crystal; symmetry; case; method; remark; result; experimental value
KRbTlI3; C2/c, no. 15; -; DD-RSH-CAM; -; theoretical band gap 5.16 eV; -
Mg2LaCu2; I4/mmm, no. 139; -; r2SCAN; -; resistivity times mean free path, ρλ (along c) 10.58 10⁻¹⁶ Ω m²; -
BaS2 (barium disulfide); Immm, no. 71; -; HSE06; -; theoretical smallest direct gap 2.533 eV; -
AgAu; Pmma, no. 51; in the unit cell of PdAu; N12; -; lowest optical phonon at the zone centre (negative if imaginary) 63.62 cm⁻¹; -
cubic perovskite CsMgCl3; Pm-3m; -; r2SCAN; -; "shear modulus (Hill average) 22.89 GPa; Young's modulus (Hill average) 56.81 GPa; elastic constant C11 63.32 GPa; elastic constant C12 23.18 GPa; elastic constant C44 24.99 GPa"; -
YScGa; P4/nmm, no. 129; -; PBEsol; -; volume 23.2 Å³/atom; -
Ag2GeSeTe2; Cmc21, no. 36; -; r2SCAN+D3(BJ); -; volume 28.8 Å³/atom; -
α-NbPd3; -; -; PET-OMat-S (machine-learned potential); -; volume 15.7 Å³/atom; volume = 14.90 Å³/atom (diffraction)
Ti3Ru3BP2; P-62m; on the lattice of Sc3Ru3BP2; HSE06; -; density of states within about 0.2 eV of the Fermi level 0.561 states/eV per atom; -
Ga5Al2As4Sb3; R3m, no. 160; under biaxial strain of -1.5% in the (10-10) plane, other dimensions fixed; r2SCAN; without LO-TO splitting; highest zone-center phonon 386 cm-1; -
rutile niobium(IV) oxide; P42/mnm, no. 136; in the unit cell of MoO2; MACE-MPA-0 (machine-learned potential); without LO-TO splitting; highest zone-center phonon 528 cm-1; -
Sb2GeO5; Cmc21, no. 36; -; r2SCAN; -; formation energy -1.50 eV/atom; -